First-principles data

## Hf2SSe3 (P3m1), neutral S-on-Hf antisite (next to 6 Se), 24-atom cell
PBE0@PBE results
theoretical widest band gap in the vicinity of the Fermi level: 1.730 eV
theoretical energy gap between occupied and unoccupied states: 1.730 eV
expt.: undoped Hf2SSe3 (alloy, P-3m1): band gap = 1.35 eV (300 K, optical absorption edge)